orthorhombic BC2N (Pmm2), -0.75% (100) biaxial strain by GW (G0W0@PBE) => calculated min. direct gap 3.300 eV
hexagonal silica (P6422), -1.6% (0001) biaxial strain by r2SCAN+rVV10 => cell volume per atom 13.4 Å3/atom; vs experimental value: unstrained SiO2 (P6222): volume = 13.23 Å³/atom (diffraction)
trigonal Al2PSb (P3m1), [11-20] axis strained uniaxially by -0.5% by PET-OMAD-S+D3(BJ) (machine-learned potential) => cell volume per atom 23.7 Å3/atom
orthorhombic GeSiO4 (Cmmm), under uniaxial strain of +2.4% in the [100] direction, other dimensions fixed by GW (G0W0@PBE) => calculated band-gap energy 4.75 eV
L12 PdCu3 by DFT-LDA => density of states N(E) averaged over approximately EF ± 0.2 eV 0.353 states/eV per atom, mean Fermi speed 6.652 10⁵ m/s
trigonal Zr2S2SeTe (P3m1) by PBE+D3(BJ) => cell volume per atom 24.0 Å3/atom
rhombohedral CdZnNI (R3m) by r2SCAN meta-GGA => formation energy 0.11 eV atom⁻¹
CaPbTi2O6 (I4mm) by PBE+U => calculated band-gap energy 2.46 eV
monoclinic Ga8Te3Se3S2 (Pm), [100]–[010] shear strain: +4.5% by PBE+D3(BJ) => directional harmonic mean hole mass ⟨1/mh*⟩⁻¹ 0.216 m₀, energy relative to the unstrained structure 5.122 meV/atom, shear stress τ 1.417 GPa
Zn4P2S (P4/mmm) by PBE+D3 => formation energy -0.07 eV atom⁻¹
SnSi3O8 (Immm) by DFT (PBEsol) => calculated band-gap energy 3.23 eV
tetragonal PdGa2 (I4/mcm) by DFT (PBE) (remark: without LO-TO splitting) => top zone-centre optical mode 233 1/cm
orthorhombic MgCdZn2O4 (Amm2), [010] axis strained uniaxially by +1.6% by r2SCAN meta-GGA => calculated min. direct gap 1.121 eV
orthorhombic Na3LiBrCl3 (Imm2) by SevenNet-l3i5+D3(BJ) (machine-learned potential) => highest zone-center phonon frequency of the computed cell 381.4 1/cm, relative energy vs. R3m ordering 1.502 meV/atom
orthorhombic RuCoNi2Al5 (Pmm2), pressurized to 4 GPa by DFT (PBE) => density of states N(E) averaged over approximately EF ± 0.2 eV 0.700 states/eV per atom, DOS spin polarization near EF -17.21 %
rhombohedral HfNaTeSe (R3m), pressurized to 8 GPa by DFT (PBEsol) => cell volume per atom 21.3 Å3/atom
tetragonal LiCuS (P42/mmc) by DFT (PBEsol) => cell volume per atom 13.9 Å3/atom
tetragonal SnPbSeTe (P4/mmm) by DFT-LDA => formation energy -0.33 eV atom⁻¹
hexagonal CoAl3 (P-6m2) by revPBE => density of states N(E) averaged over approximately EF ± 0.2 eV 0.592 states/eV per atom, mean Fermi speed 3.955 10⁵ m/s, DOS spin polarization near EF -12.20 %, maximum site-projected spin moment 0.458 μB
hexagonal Fe2OS (P-6m2), pressurized to 10 GPa by DFT (PBEsol) => density of states N(E) averaged over approximately EF ± 0.2 eV 1.058 states/eV per atom, mean Fermi speed 2.037 10⁵ m/s, DOS spin polarization near EF -64.98 %, maximum site-projected spin moment 1.306 μB
Ge3C (R3m) by DFT (PBEsol) (remark: doubtful: it includes the strain energy of another functional's geometry) => formation energy 0.55 eV atom⁻¹
tetragonal zirconia (P42/nmc), [001] axis strained uniaxially by +1.5% by rigid-ion Morse (force field) (remark: doubtful: this method may have relaxed the cell to another structure than the given one) => energy relative to the unstrained structure 4.825 meV/atom, uniaxial stress (tension positive) 9.311 GPa
cubic barium aluminum tantalate (Fm-3m), relaxed from Fm-3m by HSE06@PBE => calculated min. direct gap 5.478 eV
trigonal Ta2CrV2N5 (P3m1), [0001] axis strained uniaxially by +1% by r2SCAN meta-GGA => calculated band-gap energy 0.00 eV